- LaSb$_2$(110) slab in Cmce, No. 64, 6.6 Å film: GGA-PBEsol density of states within about 0.2 eV of the Fermi level 0.385 states/eV per atom
- Si$_4$Ge$_3$C in R3m, No. 160, Co-on-Si substitution (Co$_\text{Si}$) (site 2 of 2), under +3% of biaxial strain in the (111) plane, 1 in 16: MACE-MPA-0 (machine-learned potential) substitution energy 0.70 eV
- WGe$_2$(001) slab in I4/mmm, No. 139, 12.4 Å film: revPBE work function 4.36 eV
- SnBi, (001) film, about 10 Å thick: GGA-PBEsol density of states within about 0.2 eV of the Fermi level 0.554 states/eV per atom
- ScGa$_2$Al$_3$N$_6$ in C2/m, No. 12: r2SCAN+rVV10 volume 9.1 Å³/atom
- Ta3WN4 in Imm2, (100) surface, 4.4 Å film: r2SCAN meta-GGA work function 4.23 eV
- MoSiC$_2$ in P6$_3$mc, No. 186, Sb-on-Si substitution (Sb$_\text{Si}$), 1 in 8: GGA-PBEsol (remark: doubtful: it includes the strain energy of another functional's geometry) substitution energy 2.90 eV
- HgZnSeTe in P3m1, (11-20) surface, 8.5 Å film: GGA-PBEsol surface energy 0.09 J/m2
- ordered Ge$_{0.1}$Si$_{0.9}$ in Cm, No. 8, Co-on-Si substitution (Co$_\text{Si}$) (site 8 of 9), 1 in 27: r2SCAN meta-GGA lattice constant a 12.71 Å, lattice constant b 3.877 Å, lattice constant c 9.384 Å, mean distance from the doped site to its 4 nearest neighbours 2.224 Å, change in volume per atom -1.373 %
- pyrite-type ZnSe$_2$(110) slab, 9.0 Å film: HSE06@PBE electron affinity 4.07 eV
- GeO$_2$, (001) film, about 9 Å thick, with Te for the outermost O: optB88-vdW work function 5.76 eV
- TiSiN2O in Cm: GGA-PBE static dielectric constant 15.2
- NaCl-type YbTe: GGA-PBEsol volume 29.2 Å³/atom; vs experiment: volume 32.25 Å³/atom (diffraction)
- ordered CsCd$_{0.5}$Hg$_{0.5}$Br$_3$ in P-3m1, No. 164: PET-MAD-S 1.6 (machine-learned potential) (remark: doubtful: the cell and its end members may not have kept one structure) energy of mixing from CsCdBr3 and CsHgBr3 in the P63/mmc structure 0.027 meV/atom
- 4H-SiC in P63mc, Sb substituting for Si (site 2 of 2), under +1.2% of biaxial strain in the (0001) plane, 1 in 16: RPBE (remark: doubtful: it includes the strain energy of another functional's geometry) substitution energy 4.76 eV
- In2GaAlSb4 in P3m1, (11-20) surface, 11.2 Å film: GGA-PBEsol mean distance to the nearest neighbour 2.701 Å, distance between the film's outermost nuclei 9.759 Å, shortest distance between two atoms 2.612 Å
- Rb$_2$SnF$_6$ in P-3m1, No. 164: PW91 calculated band gap 4.81 eV
- ordered Hg$_{0.5}$Zn$_{0.5}$Cl$_2$, sheet: HSE03 ionization energy 8.22 eV
- Na3PS4, (001) film, about 14 Å thick (on the ordered crystal's own axes): HSE06@PBE ionization energy 6.46 eV
- Mg2HfSiAs4 in I-4, In substituting for Si, 1 in 4: GGA-PBEsol calculated widest gap near the Fermi level 0.845 eV, calculated gap between filled and empty levels 0.000 eV
- ordered Ba$_{1.5}$Ca$_{1.5}$Hg$_2$ in Amm2, No. 38: GGA-PBE density of states within about 0.4 eV of the Fermi level 0.981 states/eV per atom
- MgZnO2 in R-3m, F substituting for O (next to 3 Mg and 3 Zn), 1 in 16: DFT-LDA (remark: doubtful: it includes the strain energy of another functional's geometry) substitution energy 0.99 eV
- HfZrN2 in P-6m2, neutral H interstitial, 36-atom cell: GGA-PBE density of states within about 0.4 eV of the Fermi level 0.245 states/eV per atom
- In2SeS in P-6m2, Zn substituting for In (next to 1 In and 3 S), 6.25% Zn: PBE+D3(BJ) (remark: doubtful: the moment doesn't fit the electron count, so bands are partly filled on this k-mesh) calculated widest gap near the Fermi level 0.383 eV, calculated gap between filled and empty levels 0.000 eV